Calculated properties

PBE predicts that Pb (space group Fm-3m) (at 2 GPa) has a cell volume per atom of 30.4 Å3/atom. When Pb (Fm-3m) at ambient pressure is measured, the volume is 30.33 Å³/atom (diffraction).
LDA predicts that TaVN2 (tantalum vanadium nitride) (space group No. 187) has a cell volume per atom of 9.4 Å3/atom.
LDA predicts that cubic barium dichloride (at 2 GPa) has a me* of 0.81 m_e.
AM05 gives A15 Mo3Al (space group Pm-3n) (at 12 GPa) an electronic density of states near the Fermi level (within about 0.2 eV) of 0.379 states/eV per atom.
SCAN predicts that O3-NaRhO2 has a cell volume per atom of 10.7 Å3/atom. When it is measured, the volume is 10.75 Å³/atom (diffraction).
PBE gives Mg3ZnO4 (space group Pm-3m) (remark: doubtful: it includes the strain energy of another functional's geometry) a ΔHf of -2.22 eV per atom.
r2SCAN predicts that YSc2GaN4 (yttrium scandium gallium nitride) (space group No. 65) has a me* of 0.29 m_e.
LAK predicts that NaO3Br (space group No. 160) has a theoretical Eg^dir of 4.025 eV.
LDA gives ordered Ta0.5Nb0.5N (space group No. 187) (1 + 1 superlattice) an electronic density of states near the Fermi level (within about 0.4 eV) of 0.101 states/eV per atom.
r2SCAN gives HfNiSi (space group F-43m) (at 4 GPa) a cell volume per atom of 15.6 Å3/atom.
PBE gives In2GaAs3 (indium gallium arsenide) (space group No. 119) a theoretical band gap of 0.00 eV.
PBEsol predicts that WVC2 (space group P-6m2) has a ΔHf of -0.17 eV per atom.
r2SCAN+D3(BJ) predicts that Ag2CuIn intermetallic (space group No. 187) has a ΔHf of 0.14 eV per atom.
PET-OMat-S (machine-learned potential) predicts that NbTaW2 (space group Cmm2) has a cell volume per atom of 17.1 Å3/atom.
LDA (VWN) predicts that zinc-blende aluminum monophosphide (space group No. 216) has a theoretical band gap of 1.46 eV. In experiments on AlP (F-43m), the band gap is 2.45 eV (300 K, indirect).
PBEsol gives fluorite-type AuGa2 an electronic density of states near the Fermi level (within about 0.4 eV) of 0.305 states/eV per atom, a free-carrier plasma energy averaged over all directions of 7.641 eV and a ρ0λ averaged over transport directions of 10.23 10⁻¹⁶ Ω m².
PBEsol predicts that beta-dimagnesium silicide has a length of lattice vector a of 6.324 Å, a mass density of 2.015 g cm⁻³ and a mean nearest-neighbour distance of 2.738 Å. Experiment gives it a = 6.351 Å and a density of 1.94 g/cm³ (cubic, 298 K).
PBEsol gives WIr2Cu (space group P4/mmm) a C13 of 231.2 GPa, a C33 of 366.8 GPa, a C44 of 178.1 GPa, a free-carrier plasma energy averaged over all directions of 7.314 eV, a free-carrier plasma energy in the ab plane of 7.848 eV and an unscreened plasma frequency along c of 6.109 eV.
PET-OMat-S (machine-learned potential) gives Nb2IrCu intermetallic (space group No. 25) a cell volume per atom of 15.8 Å3/atom.
r2SCAN gives cuprite red copper oxide (+1% uniaxial strain along [001]) a theoretical band gap of 0.75 eV. As measured, unstrained Cu2O (Pn-3m) has a band gap of 2.17 eV.
r2SCAN gives antifluorite dipotassium telluride a cell volume per atom of 45.5 Å3/atom. As measured, K2Te (Fm-3m) has a volume of 46.50 Å³/atom (diffraction).
BLYP predicts that RbO3Br (space group No. 160) (+1% biaxial strain in the (0001) plane) (remark: doubtful: it relaxed to a cell whose proportions differ from the given one's by over 8%) has an E(ε) − E(0) of 0.413 meV atom⁻¹ and a mean in-plane stress σ∥ (positive = tensile) of 0.311 GPa.
r2SCAN gives ZrVGe2 (zirconium vanadium germanide) (space group No. 123) an electronic density of states near the Fermi level (within about 0.2 eV) of 0.434 states/eV per atom, an avg. Fermi velocity vF of 3.087 10⁵ m/s, a spin polarization around the Fermi energy of 48.49 % and a highest spin magnetic moment among all atomic sites of 1.404 μB.
r2SCAN gives cubic Laves phase LaMg2 an electronic density of states near the Fermi level (within about 0.2 eV) of 0.787 states/eV per atom, an arithmetic mean of the Voigt and Reuss shear moduli of 21.52 GPa, an E_VRH of 54.13 GPa, a C11 of 61.23 GPa, a C12 of 25.17 GPa and a C44 of 24.23 GPa.